When hexagonal HfTiN2 [P-6m2] is calculated with PET-MAD-S 1.6 (machine-learned potential), the volume is 10.5 Å³/atom.
We ran PET-MAD-S 1.6 (machine-learned potential) on cubic RbNbF3 [Pm-3m] and found that its volume is 16.0 Å³/atom.
When rhombohedral CdZnSSe [R3m] (+0.5% biaxial strain in the (0001) plane) is calculated with PET-OMat-S (machine-learned potential), the volume is 25.0 Å³/atom.
We ran DFT-PBE on tetragonal V2O5 [I4/mmm] (at 10 GPa) and found that its volume is 14.5 Å³/atom. In experiments on V2O5 (Pmmn) at ambient pressure, the volume is 12.65 Å³/atom (diffraction).
We ran DFT-PBEsol on trigonal VNbN2 [P-3m1] and found that its volume is 9.6 Å³/atom.
We ran MACE-MPA-0 (machine-learned potential) on Fe2PtNi [Cmmm] (+1.5% biaxial strain in the (010) plane) and found that its volume is 13.1 Å³/atom.
When triclinic SbTiNbO6 [P-1] (+1% biaxial strain in the (001) plane) is calculated with PET-MAD-S 1.6 (machine-learned potential), the volume is 12.5 Å³/atom.
When tetragonal In2SbAs [P-4m2] (+1.5% uniaxial strain along [001]) is calculated with MACE-MPA-0 (machine-learned potential), the volume is 32.9 Å³/atom.
When Cd4Te3Se [P-43m] is calculated with PET-OMat-S+D3(BJ) (machine-learned potential), the volume is 33.2 Å³/atom.
When rhombohedral In2Ga2SbAs3 [R3m] is calculated with DFT-PBEsol, the volume is 26.9 Å³/atom.
When wurtz-stannite AgCd2GaS4 is calculated with DFT-PBEsol, the volume is 22.8 Å³/atom. When it is measured, the volume is 23.30 Å³/atom (293 K, diffraction).
When orthorhombic TiSi2O6 [C222] (-2% biaxial strain in the (001) plane) is calculated with PET-OMAD-S (machine-learned potential), the volume is 15.5 Å³/atom.
We ran rev-vdW-DF2 on hexagonal MoSSe [P6_3mc] and found that its volume is 19.5 Å³/atom.
When Au2MnSn [Fm-3m] is calculated with SevenNet-0 (machine-learned potential), the volume is 19.1 Å³/atom.
When trigonal MgCdZn8Se10 [P3m1] (-1.5% biaxial strain in the (10-10) plane) is calculated with DFT-PBEsol, the volume is 22.9 Å³/atom.
We ran r2SCAN+rVV10 on hexagonal CdTe [P6_3mc] and found that its volume is 34.7 Å³/atom. Measurements on CdTe (F-43m) find a volume of 34.01 Å³/atom (diffraction).
When NaCu3O2 [R-3m] is calculated with DFT-PBEsol, the volume is 14.3 Å³/atom.
We ran MACE-MPA-0 (machine-learned potential) on trigonal In2AlNP2 [P3m1] and found that its volume is 20.8 Å³/atom.
We ran DFT (LDA) on rhombohedral LuAlO3 [R-3] and found that its volume is 10.6 Å³/atom.
We ran DFT-PBEsol on tetragonal HfWO4 [P4/mmm] (+3% biaxial strain in the (110) plane) and found that its volume is 10.5 Å³/atom.
When trigonal Ti4S3Se4Te [P3m1] is calculated with GFN1-xTB (tight binding) (remark: doubtful: it relaxed to a cell whose proportions differ from the given one's by over 8%), the volume is 18.5 Å³/atom.
We ran PET-OMAD-S+D3(BJ) (machine-learned potential) on AgInCl4 [C2/m] (-1.5% biaxial strain in the (100) plane) and found that its volume is 22.9 Å³/atom.
We ran DFT-PBEsol on tetragonal Hf2ZrNbO8 [P-4m2] and found that its volume is 10.7 Å³/atom.
We ran PET-MAD-S 1.6 (machine-learned potential) on Cd3Zn5 [Pmm2] (at 6 GPa) and found that its volume is 15.9 Å³/atom.